formula  symmetry  system  method  remark  mean atomic volume [A^3/atom]  lab value
MgTaSb  P4/nmm  -  HSE06  -  21.1  -
SrAlGaSe₄  Ama2  -  PBEsol  -  26.0  -
3R-ScCuO₂  -  -  PBEsol+U  -  12.6  volume 12.75 Å³/atom (diffraction)
CdZn3S3Se  P3m1  -  PBEsol  -  21.3  -
InGa₄AlSb₆  P3m1  -  PET-MAD-S 1.6 (machine-learned potential)  -  30.0  -
BaAgZn2Ga  Imm2  at 2 GPa  PET-OMAD-S (machine-learned potential)  -  21.1  -
Pt₂AsTe  P-6m2  -  AM05  -  19.6  -
Hg₄Te₃Se  P-43m  -  HSE06  -  33.9  -
ZrTi3Ag2Cu2  I4mm  -  PET-OMat-S (machine-learned potential)  -  16.6  -
Mg2WRh3  P4/mmm  -  r2SCAN  -  14.6  -
Rb₂PoCl₆  I4/m  -  HSE06  -  33.7  -
RbCO₃  R-3c  -  LDA  doubtful: it relaxed to a cell whose proportions differ from the given one's by over 8%  17.7  RbCO3 (P21/c): volume 15.37 Å³/atom (diffraction)
AgZn₂GaTe₄  I-42m  -  SG4  -  28.8  -
ScBiO3  Cc  +1.5% biaxial strain in the (100) plane  PET-OMat-S (machine-learned potential)  -  14.4  unstrained ScBiO3 (C2): volume 13.73 Å³/atom (diffraction)
Cu2O  Pn-3m  -1.5% biaxial strain in the (111) plane  PET-MAD-S 1.6 (machine-learned potential)  -  12.7  unstrained Cu2O (Pn-3m): volume 12.96 Å³/atom (diffraction)
Mo₃W₃Pt₂  C2  -  MACE-MPA-0 (machine-learned potential)  -  15.7  -
tetragonal FeSi₂  -  -  PBEsol  -  12.2  volume 12.47 Å³/atom (diffraction)
CdZn₃Se₄  Pmm2  -  Stillinger-Weber (force field)  -  23.9  -
ZrAl₂  P6/mmm  uniaxially strained by -1.5% along [1-100]  r2SCAN  -  17.8  -
NbAs₂  C2/m  biaxially strained by -1.5% in the (100) plane  PET-OMat-S (machine-learned potential)  -  18.2  unstrained NbAs2 (C2/m): volume 18.01 Å³/atom (295 K, diffraction)
CsLaO₂  P6₃/mmc  -  r2SCAN  -  21.2  -
SnSi₃  Pmma  uniaxially strained by -3% along [001]  rMS-RPBEl  -  23.3  -
TlIO3  R3m  -  r2SCAN  -  18.3  -
BeTe  F-43m  -  PET-OMAD-S+D3(BJ) (machine-learned potential)  -  21.3  -